{"compound": "HfSSe", "space_group": "P3m1, No. 156", "method": "optB88-vdW", "bulk modulus [GPa]": 40}
{"compound": "GeSi3", "space_group": "P3m1, No. 156", "system": "+3% biaxial strain in the (0001) plane", "method": "PBE", "lattice constant a [Å]": 4.020, "lattice constant c [Å]": 6.395, "density [g/cm³]": 2.911, "mean distance to the nearest neighbour [Å]": 2.417, "shortest distance from Ge to its first shell of neighbours [Å]": 2.453, "longest distance from Ge to its first shell of neighbours [Å]": 2.458}
{"compound": "Zr2SrCaO6", "space_group": "Amm2, No. 38", "method": "PBE", "remark": "doubtful", "hole mass (harmonic mean over directions) [m_e]": 1.721}
{"compound": "CdCa2Sb", "space_group": "Amm2, No. 38", "system": "on the lattice of Ca2GaSb", "method": "PBE", "density of states within about 0.2 eV of the Fermi level [states/eV per atom]": 0.273, "mean Fermi velocity [10⁵ m/s]": 4.632}
{"compound": "CdSnSeTe", "space_group": "P4/mmm, No. 123", "method": "LDA", "bulk modulus [GPa]": 60}
{"compound": "Al2SeS", "space_group": "P-6m2, No. 187", "system": "P-6m2 order with 0% unlike pairs", "method": "PBE+D3(BJ)", "volume [Å³/atom]": 22.9}
{"compound": "Pb2HfTiO6", "space_group": "Fm-3m", "system": "+2% biaxial strain in the (001) plane", "method": "PBE", "remark": "doubtful", "electron effective mass [m_e]": 0.26}
{"compound": "Al2AsSb", "space_group": "R3m, No. 160", "system": "-0.8% biaxial strain in the (0001) plane", "method": "r²SCAN", "hole mass (harmonic mean over directions) [m_e]": 0.220}
{"compound": "Ga2Ca", "space_group": "P6/mmm, No. 191", "method": "PET-MAD-S 1.6 (machine-learned potential)", "remark": "doubtful: it relaxed to a cell whose proportions differ from the given one's by over 8%", "formation energy [eV/atom]": -0.60, "experimental value": "Ga2Ca (P63/mmc): formation enthalpy = -116 kJ/mol (give or take 0.05, at 298 K, by liquid-gallium solution calorimetry)"}
{"compound": "Hg2STe", "space_group": "P3m1, No. 156", "system": "+2% uniaxial strain along [0001], other dimensions held", "method": "PBEsol", "remark": "without LO-TO splitting", "highest zone-center phonon [cm-1]": 230}
{"compound": "W3MoO12", "space_group": "P4", "system": "-3% biaxial strain in the (100) plane", "method": "PBEsol", "lowest optical phonon at the zone centre (negative if imaginary) [cm⁻¹]": -213.4}
{"compound": "V2GeO", "space_group": "Cmmm, No. 65", "system": "at 4 GPa", "method": "PBEsol", "longest distance from Ge to its first shell of neighbours [Å]": 2.596, "change in volume [%]": -2.729}